Simulation summary

Ag2HfLiNaS4 (P-42m, No. 111), (001) in-plane biaxial strain of +2%; DFT-PBEsol; minimum optical phonon frequency ω_min at the Γ point (imaginary modes negative): 45.12 cm⁻¹; mean electronic dielectric constant ε_∞: 4.460; static refractive index n(0) averaged over directions: 2.112; n_e − n_o: -0.228
Ca2ThS4 (Cmmm); PBEsol+SOC (remark: doubtful: it includes the strain energy of another functional's geometry); formation energy: -2.01 eV/atom
CaRbSb (P4/nmm, No. 129); hybrid DFT (HSE06); density ρ: 3.308 g/cm3; average nearest-neighbor distance: 3.363 angstrom; unit-cell parameter a: 5.396 angstrom; lattice parameter c: 8.529 angstrom; Sb-site bond length averaged over the 4 nearest neighbours: 3.173 angstrom
Mg5OTe4 (I-4m2, No. 119); hybrid DFT (HSE06); calculated band-gap energy: 3.11 eV
Mn3Pb (P4mm); DFT (r2SCAN); density of states within about 0.4 eV of the Fermi energy: 0.715 states/eV per atom; modulus of rigidity (Hill average): 37.70 GPa; isotropic Young's modulus in the Voigt–Reuss–Hill (VRH) scheme: 92.90 GPa; elastic constant C11: 102.5 GPa; elastic constant C12: 41.46 GPa; elastic constant C13: 41.09 GPa
ordered Ga0.25Al0.75As (P3m1, No. 156), in the unit cell of InAl3As4; DFT (r2SCAN) (remark: without LO-TO splitting); top zone-centre optical mode: 360 cm⁻¹
L10 MnPd; MS-PBEl; density of states within about 0.4 eV of the Fermi energy: 0.353 states/eV per atom; maximum local spin moment: 4.076 Bohr magnetons [measured: MnPd (CuAuI type, P4/mmm): ordered moment 4.4 μB (for Mn, 298 K, neutron diffraction)]
Br2Li (P-1, No. 2); SevenNet-l3i5 (machine-learned potential); atomic volume: 29.1 Å^3/atom
AuCuLu10 (I4/mmm, No. 139); vdW-DF-C09; calculated band-gap energy: 0.00 eV
delafossite CoO2Pt; DFT-PBEsol; Debye temperature from elastic constants: 470.1 K
LiSn3Ti6Zn2 (C2/m, No. 12); SG4; calculated band-gap energy: 0.00 eV
P3W2 (P-6m2, No. 187); HISS+SOC; density of states within about 0.2 eV of the Fermi energy: 0.161 states/eV per atom
β-BeO; DFT-PBEsol; formation energy: -2.80 eV/atom [measured: BeO (hexagonal, P63mc): formation enthalpy -610.9 kJ/mol, or -3.166 eV/atom (293 K)]
GeSbSe3 (R3m); r²SCAN+rVV10; density of states within about 0.2 eV of the Fermi energy: 0.516 states/eV per atom; modulus of rigidity (Hill average): 10.02 GPa; isotropic Young's modulus in the Voigt–Reuss–Hill (VRH) scheme: 27.50 GPa; elastic constant C11: 73.79 GPa; elastic constant C12: 47.53 GPa; elastic constant C13: 18.99 GPa
ordered Hg0.5Cd0.5S0.5Se0.5 (P6_3mc, No. 186); Stillinger-Weber (force field); compression modulus: 59 GPa
Ag2CuW (Pmmm, No. 47); DFT-PBEsol; density of states within about 0.2 eV of the Fermi energy: 0.576 states/eV per atom; mean magnitude of the group velocity on the Fermi surface: 4.171 10⁵ m/s; Drude plasma energy ħω_p averaged over directions: 5.028 eV; orientation-averaged ρλ product: 11.69 10⁻¹⁶ Ω m²
AgCuSn (P4/nmm, No. 129), in the unit cell of CuInSn; DFT-PBEsol; density of states within about 0.2 eV of the Fermi energy: 0.431 states/eV per atom; Drude plasma energy ħω_p averaged over directions: 7.474 eV; intraband plasma frequency ω_p (E ∥ ab): 7.845 eV; intraband plasma frequency ω_p (E ∥ c): 6.671 eV; orientation-averaged ρλ product: 9.492 10⁻¹⁶ Ω m²; basal-plane ρλ: 8.561 10⁻¹⁶ Ω m²
InNbO4 (P2_1/c, No. 14); DFT (r2SCAN); density ρ: 6.101 g/cm3; average nearest-neighbor distance: 1.995 angstrom; unit-cell parameter a: 5.760 angstrom; unit-cell edge length b: 4.835 angstrom; lattice parameter c: 5.727 angstrom; interaxial angle β in the conventional cell: 112.0 °
alpha-B, (0001) in-plane biaxial strain of +1.2%; DFT (r2SCAN); strain energy: 3.584 meV atom⁻¹; average in-plane stress (tensile positive): 6.422 GPa
ordered In0.75Ga0.25Se0.5S0.5 (R3m, No. 160); HSE06+D3(BJ); calculated band-gap energy: 1.50 eV
Ca2N4SnZr (P2/m, No. 10), at a pressure of 6 GPa; hybrid DFT (HSE06); minimum optical phonon frequency ω_min at the Γ point (imaginary modes negative): 114.2 cm⁻¹
Al2EuNiZn (I4mm, No. 107); DFT (r2SCAN); compression modulus: 78 GPa
BeCdSe5Zn3 (Imm2, No. 44); DFT-PBEsol (remark: doubtful); ε_s: 10.2
AlAs4B3Ga2N2 (Cm, No. 8); PET-MAD-S 1.6 (machine-learned potential); minimum optical phonon frequency ω_min at the Γ point (imaginary modes negative): 69.52 cm⁻¹
BaGaZn (C2/m, No. 12); hybrid DFT (HSE06) (remark: doubtful: it relaxed to a cell whose proportions differ from the given one's by over 8%); density of states within about 0.2 eV of the Fermi energy: 0.527 states/eV per atom
Br6CdPbTl2 (R3, No. 146); DD-PBE0; calculated band-gap energy: 3.71 eV
powellite (CaMoO4); PET-MAD-S 1.6 (machine-learned potential); isotropic average of the lattice thermal conductivity tensor at room temperature: 3.347 W/(m·K); lattice contribution to the thermal conductivity normal to the c axis at room temperature: 3.561 W/(m·K); lattice thermal conductivity κ_L along c at room temperature: 2.920 W/(m·K); orientation-averaged phonon thermal conductivity at room temperature for isotopically pure material: 3.388 W/(m·K) [measured: thermal conductivity 3.97 W/(m K) (298 K), thermal conductivity 3.95 W/(m K) (in the basal plane, 295 K, quoted from Flournoy and Brixner 1965), thermal conductivity 3.8 W/(m K) (tetragonal, along c, 300 K)]
KHgBiF6 (P-6); DFT-PBEsol; formation energy: -2.20 eV/atom
Sc4GeSe2Te (P2/m); MACE-MPA-0 (machine-learned potential); formation energy: -1.33 eV/atom
hexagonal-diamond Ge (P63/mmc); r²SCANh+SOC; calculated band-gap energy: 0.38 eV
FeNbO6Pb2 (P4/mmm, No. 123); LDA+SOC; density of states within about 0.2 eV of the Fermi energy: 0.330 states/eV per atom; maximum local spin moment: 2.879 Bohr magnetons; maximum magnitude of the site-projected orbital moment: 0.066 Bohr magnetons [measured: PbFe0.5Nb0.5O3 (alloy, rhombohedral perovskite, R3): ordered moment 2.55 μB (polycrystal, for Fe, 4.2 K, neutron diffraction)]
ullmannite-type IrSSb; DFT-PBEsol; atomic volume: 18.2 Å^3/atom [measured: IrSSb (Pca21): volume 18.23 Å³/atom (diffraction)]